Computed values

formula & symmetry & system & experiment & theory & result \\
\hline
Ga₂Ge₂Te₇ & No. 12 & - & - & DFT (PBEsol) & volume 36 Å³ per atom \\
Mg₃BN₃ & No. 123 & uniaxial [001] strain of +1% & unstrained Mg3BN3 (P63/mmc): volume 12.46 Å³/atom (diffraction) & vdW-DF2 & volume 12 Å³ per atom \\
Fe6Co & R-3m & at 3 GPa & - & DFT (PBEsol) & lattice constant a 3.937 Å; lattice constant c 16.89 Å; density 8.656 g/cm³; mean distance to the nearest neighbour 2.407 Å; shortest distance from Co to its first shell of neighbours 2.408 Å; longest distance from Co to its first shell of neighbours 2.410 Å \\
alpha-KrF₂ & - & pressurized to 1.5 GPa & - & rev-vdW-DF2 & mean electron mass 0.96 electron masses \\